{"compound": "Al4Ti3W", "space_group": "C2, #5", "method": "MACE-MPA-0 (machine-learned potential)", "shear modulus (VRH average) [GPa]": 67.23, "Hill Young's modulus EH [GPa]": 174.5, "ν (Hill average)": 0.297, "longitudinal sound velocity vl (polycrystalline) [km/s]": 6.371, "transverse wave speed cT in a polycrystalline solid [km/s]": 3.421, "Debye temperature derived from elastic moduli [K]": 453.9}
{"compound": "CdN6", "space_group": "C2, #5", "system": "under uniaxial strain of +1.2% in the [100] direction", "method": "DD-r²SCANH", "theoretical minimum direct band gap [eV]": 4.972}
{"compound": "SrYAgSe3", "space_group": "Cmcm", "method": "r²SCAN", "volume [Å³/atom]": 25.8}
{"compound": "CsCuSe", "space_group": "Cmcm, #63", "system": "under uniaxial strain of -2.4% in the [100] direction", "method": "optPBE-vdW", "strain energy per atom [meV per atom]": 1.081, "axial stress under uniaxial loading (tensile positive) [GPa]": -0.366}
{"compound": "Mo", "space_group": "Pm-3n", "method": "r²SCAN", "remark": "without LO-TO splitting", "highest phonon wavenumber at q = 0 (without LO–TO splitting) [cm^-1]": 266}
{"compound": "1T-vanadium disulfide", "space_group": "P-3m1, #164", "system": "under uniaxial strain of -1.2% in the [11-20] direction", "method": "r²SCAN+D3(BJ)", "mean ε_trans [%]": 0.246}
{"compound": "CdPd7", "space_group": "Fm-3m, #225", "system": "under uniaxial strain of +1.2% in the [110] direction", "method": "r²SCAN+D3(BJ)", "theoretical energy gap [eV]": 0.00}
{"compound": "CuMo4Pt3", "space_group": "Cmm2, #35", "method": "PBEsol", "N(E) within ~0.2 eV of EF [states/eV per atom]": 0.637, "shear modulus (VRH average) [GPa]": 127.7, "Hill Young's modulus EH [GPa]": 333.5, "ν (Hill average)": 0.305, "longitudinal sound velocity vl (polycrystalline) [km/s]": 5.562, "transverse wave speed cT in a polycrystalline solid [km/s]": 2.944}
{"compound": "CuInTe2 (copper indium telluride)", "space_group": "I-42d, #122", "expt.": "volume = 29.33 Å³/atom (diffraction)", "method": "HSE06", "volume [Å³/atom]": 30.6}
{"compound": "Al2BGaN4", "space_group": "I-4, #82", "method": "HSE06", "theoretical minimum direct band gap [eV]": 4.364}
{"compound": "MnSi (manganese monosilicide)", "space_group": "Pm-3m, #221", "expt.": "MnSi (P213): band gap = 0 eV (a metal, no gap)", "method": "rSCAN", "theoretical energy gap [eV]": 0.00}
{"compound": "Al3CoNiRu", "space_group": "P4mm, #99", "system": "under biaxial strain of -1% in the (001) plane", "method": "HSE12", "volume [Å³/atom]": 11.9}